Calculated properties

1. stannite Cu2ZnGeSe4: DFT-LDA volume 20.7 Å³/atom; vs observed: volume = 21.73 Å³/atom (diffraction)
2. Cu2 Pb1 Se2 Te1 (space group Imm2, #44): optB88-vdW volume 27.6 Å³/atom
3. Ca1 La1 Pd1 Zn2 (space group Imm2, #44), (100)-plane biaxial strain: +1.2%: GGA-PBEsol volume 22.0 Å³/atom
4. In1 N3 Sc2 (space group Immm, #71): PET-OMAD-S (machine-learned potential) volume 11.6 Å³/atom